| Crystal | Space group | Case | experimental value | Theory | Remark | Result |
|---|---|---|---|---|---|---|
| Ni3CoFe4 | P4mm | +1% biaxial strain in the (100) plane | - | PBEsol | - | lattice constant c 14.65 Å; density 8.719 g/cm³; mean distance to the nearest neighbour 2.422 Å; shortest distance from Co to its first shell of neighbours 2.422 Å; longest distance from Co to its first shell of neighbours 2.527 Å; strain normal to the (100) plane -0.606 % |
| SrNiRuGe2 | I-4m2 | -1.6% biaxial strain in the (100) plane | - | r²SCAN | - | lattice constant c 10.99 Å; density 7.163 g/cm³; mean distance to the nearest neighbour 2.554 Å; shortest distance from Sr to its first shell of neighbours 3.233 Å; longest distance from Sr to its first shell of neighbours 3.453 Å; strain normal to the (100) plane 1.067 % |
| Al3NiCuPt3 | I4mm | -2% biaxial strain in the (100) plane | - | r²SCAN | - | lattice constant c 14.22 Å; density 11.92 g/cm³; mean distance to the nearest neighbour 2.501 Å; shortest distance from Ni to its first shell of neighbours 2.492 Å; longest distance from Ni to its first shell of neighbours 2.882 Å; strain normal to the (100) plane 2.229 % |
| In4GaN5 | I4/m | -1.6% uniaxial strain along [100] | - | HSE06 | - | lattice constant c 4.615 Å; density 8.399 g/cm³; mean distance to the nearest neighbour 2.195 Å; shortest distance from N to its first shell of neighbours 2.127 Å; longest distance from N to its first shell of neighbours 2.412 Å; mean transverse strain 0.507 % |
| CaCu5-type Co5Y | - | +2% uniaxial strain along [11-20] | unstrained Co5Y (CaCu5 type, P6/mmm): density = 7.58 g/cm³; unstrained Co5Y (P6/mmm): a = 4.928, c = 3.992 Å | PBEsol | - | lattice constant c 3.874 Å; density 8.047 g/cm³; mean distance to the nearest neighbour 2.449 Å; shortest distance from Co to its first shell of neighbours 2.365 Å; longest distance from Co to its first shell of neighbours 2.463 Å; mean transverse strain -0.630 % |
| tetragonal WO3 | P4/ncc | +1.2% uniaxial strain along [100] | unstrained WO3 (P21/c): density = 7.27 g/cm³; unstrained WO3 (P4/ncc): a = 5.288, c = 7.863 Å (diffraction) | PBEsol | - | lattice constant c 7.809 Å; density 6.889 g/cm³; mean distance to the nearest neighbour 1.839 Å; shortest distance from W to its first shell of neighbours 1.775 Å; longest distance from W to its first shell of neighbours 2.130 Å; mean transverse strain -0.457 % |
| C4H7I2NS2 | Cc | - | a = 16.121, b = 5.95, c = 13.105 Å (293 K, X-ray diffraction, on the paper's own axes) | r²SCAN | doubtful: two programs disagree under PBEsol | lattice constant c 12.93 Å |
| Ti2FeSi2 | P4/mbm | +1.5% biaxial strain in the (100) plane | - | PBEsol | - | lattice constant c 3.838 Å; density 4.995 g/cm³; mean distance to the nearest neighbour 2.392 Å; shortest distance from Ti to its first shell of neighbours 2.520 Å; longest distance from Ti to its first shell of neighbours 3.172 Å; strain normal to the (100) plane -1.409 % |
| Cd2OTe | I-42d | -1.5% biaxial strain in the (100) plane | - | r²SCAN | - | lattice constant c 11.20 Å; density 6.423 g/cm³; mean distance to the nearest neighbour 2.376 Å; shortest distance from Cd to its first shell of neighbours 2.219 Å; longest distance from Cd to its first shell of neighbours 2.227 Å; strain normal to the (100) plane 2.351 % |
| BaMn2As2 | I4/mmm | -2% biaxial strain in the (100) plane | unstrained BaMn2As2 (ThCr2Si2-type tetragonal, I4/mmm): a = 4.163, c = 13.448 Å (powder X-ray diffraction) | PBEsol | - | lattice constant c 12.76 Å; density 6.480 g/cm³; mean distance to the nearest neighbour 2.612 Å; shortest distance from Ba to its first shell of neighbours 3.349 Å; longest distance from Ba to its first shell of neighbours 4.058 Å; strain normal to the (100) plane 1.214 % |
| Au9CuAg2 | C2/m | - | - | PBEsol | - | lattice constant c 4.965 Å; density 17.18 g/cm³; mean distance to the nearest neighbour 2.818 Å; β of the conventional cell 90.26 ° |
| NpBr4 | I41/amd | +2.25% biaxial strain in the (100) plane | - | PBEsol | - | lattice constant c 8.092 Å; density 5.974 g/cm³; mean distance to the nearest neighbour 2.780 Å; shortest distance from Np to its first shell of neighbours 2.761 Å; longest distance from Np to its first shell of neighbours 3.046 Å; strain normal to the (100) plane -0.521 % |